Computed values

Within DFT-r2SCAN, Al₄Se₄TeS (Pmm2, no. 25) is found to have a volume of 28.0 Å³/atom.

ordered Ta₀.₅Nb₀.₅Te₂ (R3m, no. 160) was studied in rVV10, where its volume equals 27.9 Å³/atom.

chalcopyrite AgAlS₂ (I4̄2d, no. 122) (at 1 GPa) was studied in MACE-MPA-0+D3(BJ) (machine-learned potential), where its volume equals 20.6 Å³/atom. In experiments on AgAlS2 (I-42d) at ambient pressure, the volume is 20.80 Å³/atom (diffraction).

2H delafossite AgAlO₂ was studied in DFT-PBEsol (remark: doubtful: two programs disagree under PBEsol), where its hole mass (harmonic mean over directions) equals 3.553 m_e.

C₄H₃N₃ (Pc, no. 7) (+3% uniaxial strain along [001]) was studied in DD-r²SCANH, where its theoretical band gap equals 7.29 eV.

Ir₅Ni (Amm2, no. 38) (at 4 GPa) was studied in DFT-r2SCAN, where its volume equals 13.7 Å³/atom.

Within DFT-r2SCAN, Ti₃TaRu₃Co (P4mm, no. 99) is found to have a net moment of 0.22 μB/atom.

UAsSe (P4/nmm) was studied in mBEEF, where its volume equals 22.5 Å³/atom. Experiment gives it a volume of 22.11 Å³/atom (diffraction).